Calculated properties

Formula, Space group, System, Theory, Remark, Result, experiment
L12 Pt3In, "Pm-3m, no. 221", -, DFT (PBEsol), -, V/N 15.8 Å3/atom, volume 15.86 Å³/atom (diffraction)
L12 yttrium trialuminide, -, -, DFT (PBE), -, incompressibility 75 GPa, -
ordered MoS0.5Se1.5, -, "sheet, both in-plane lattice constants changed by +0.75%", DFT (r2SCAN), doubtful, E_vac − E_CBM 4.39 eV, -
GaB5N5As, "P3m1, no. 156", -, r2SCAN+rVV10, -, density ρ 3.929 g/cm3; mean nearest-neighbour distance 1.679 Å; unit-cell parameter a 2.606 Å; c 19.31 Å; average nearest-neighbor distance at the 3-coordinate As site 2.271 Å, -
Hf4S7Se, P3m1, -, SevenNet-l3i5+D3(BJ) (machine-learned potential), -, Hill shear modulus 24.89 GPa; VRH-averaged elastic modulus E 62.24 GPa; elastic tensor component C11 125.1 GPa; elastic tensor component C12 35.19 GPa; elastic tensor component C13 13.87 GPa; elastic tensor component C33 47.10 GPa, -
HfVO4, "P-421m, no. 113", ε_biax = -1% in the (001) plane, DFT (PBEsol), -, V/N 11.0 Å3/atom, -
matlockite (PbFCl), P4/nmm, -3% biaxial strain in the (100) plane, DFT (PBEsol), -, c 6.978 Å; density ρ 7.507 g/cm3; mean nearest-neighbour distance 2.661 Å; shortest Cl–neighbor distance in the first coordination shell 3.048 Å; longest Cl bond length in the first coordination shell 3.538 Å; (100) out-of-plane strain 3.336 %, "unstrained PbFCl (matlockite, P4/nmm): a = 4.106, c = 7.23 Å (299 K, X-ray diffraction), density 7.13 g/cm³ (calculated from X-ray cell)"
Sn5Ge3Si4, "P3m1, no. 156", under uniaxial strain of -1.5% in the [1-100] direction, DFT (PBEsol), -, computed VBM–CBM gap 0.00 eV, -